Benchmark for Sr4PtO6 (R-3c)

Lattice constant c. Calculations give 11.86 Å with DFT (PBEsol). Experiment gives 11.879 Å (K4CdCl6 type) and 11.9 Å (diffraction).

Lattice constant a. Calculations give 9.696 Å with DFT (PBEsol). Experiment gives 9.74 Å (K4CdCl6 type, X-ray diffraction) and 9.748 Å (diffraction).

Volume. Calculations give 15.33 Å³/atom with SevenNet-l3i5 (machine-learned potential), 15.35 Å³/atom with DFT (PBE), 14.54 Å³/atom with DFT (PBEsol), 14.67 Å³/atom with r2SCAN+rVV10, 15.34 Å³/atom with SevenNet-0 (machine-learned potential) and 14.86 Å³/atom with r2SCAN meta-GGA. In the lab it is 14.81 Å³/atom (diffraction) and 14.81 Å³/atom (diffraction).